{"formula": "NiFe intermetallic", "sg": "I41/amd, #141", "xc": "MACE-MPA-0 (machine-learned potential)", "V/N [Å³/atom]": 11.5, "experiment": "NiFe (P4/mmm): volume 11.49 Å³/atom (diffraction)"}